First-principles data

Task: estimate the DFT-LDA result for AlBP2 (Pmn2_1).
Answer: computed bandgap energy 0.5 eV

Task: estimate the WC result for MgS (magnesium sulfide) (P4_2/mnm).
Answer: computed bandgap energy 3.3 eV

Q: What does MS1 give for Hf6NiPt (Pm-3)?
A: The computed bandgap energy is 0.0 eV.

Task: estimate the HSE result for BaCa2P2 (P-3m1) (ε_[11-20] = +3%, uniaxial).
Answer: computed bandgap energy 2.1 eV

Q: What does HSE give for Li2MgGeTe4 (I-4) ((001) in-plane biaxial strain of -1%)?
A: The computed bandgap energy is 1.9 eV.

Task: estimate the TM result for HfV4W (F-43m).
Answer: computed bandgap energy 0.0 eV

Task: estimate the HSE result for Zr6CoSe2 (P-62m).
Answer: computed bandgap energy 0.0 eV

Task: estimate the HSE result for ScGaAlN3 (I4mm).
Answer: computed bandgap energy 2.0 eV

Q: What does HSE06+D3(BJ) give for Cu2HOCl (P4mm)?
A: The computed bandgap energy is 1.7 eV.

Q: What does r²SCAN give for Pt2InSn (P4/mmm) (in the Rh2InSn lattice)?
A: The computed bandgap energy is 0.0 eV.

Task: estimate the HSE06+D3(BJ) result for TiS3 (titanium trisulfide) (Cmcm).
Answer: computed bandgap energy 0.9 eV
When TiS3 (P21/m) is measured, the band gap is 1.0 eV.

Q: What does HISS give for ZrNb2ReS8 (P3m1) ((0001) in-plane biaxial strain of +1.6%)?
A: The computed bandgap energy is 0.0 eV.

Task: estimate the DFT-LDA result for Ag2Al2SSe3 (C2).
Answer: computed bandgap energy 1.3 eV

Task: estimate the HSE result for Cs2NbO3F (I4mm).
Answer: computed bandgap energy 2.9 eV

Q: What does r²SCAN give for ordered GeS0.5Se0.5 (I4_1/amd)?
A: The computed bandgap energy is 0.0 eV.
In experiments on GeS0.5Se0.5 (alloy, Pnma), the band gap is 1.38 eV (polarised absorption and photoreflectance).

Task: estimate the r2SCAN0 result for SnPb2SiO8 (Cmmm).
Answer: computed bandgap energy 2.3 eV

Q: What does r2SCAN50+SOC give for Li7TaO6 (R3) (+2.4% [0001] uniaxial strain, lateral dimensions fixed)?
A: The computed bandgap energy is 9.4 eV.

Task: estimate the SCAN+rVV10 result for Al3In2NAs4 (Imm2) (remark: doubtful: the gap is so narrow that the bands may be crossed or inverted).
Answer: computed bandgap energy 0.0 eV

Task: estimate the r2SCAN+SOC result for ZrTa2C (P63/mmc).
Answer: computed bandgap energy 0.0 eV

Q: What does HSE give for Rb2TlInBr4 (P2/m) (in the K2TlInBr4 lattice)?
A: The computed bandgap energy is 3.4 eV.

Q: What does OFR2 give for Ta4AlW5 (P4/mmm)?
A: The computed bandgap energy is 0.0 eV.

Q: What does r²SCAN give for La2Ni3Sn (P-6m2) (in the La2Ni3Ge lattice)?
A: The computed bandgap energy is 0.0 eV.

Q: What does GGA-PBEsol give for CdScAsSe (R3m) (in the CdYAsSe lattice)?
A: The computed bandgap energy is 1.3 eV.

Q: What does HSE give for TiPdAu (I4mm) ((110) in-plane biaxial strain of -1.5%)?
A: The computed bandgap energy is 0.0 eV.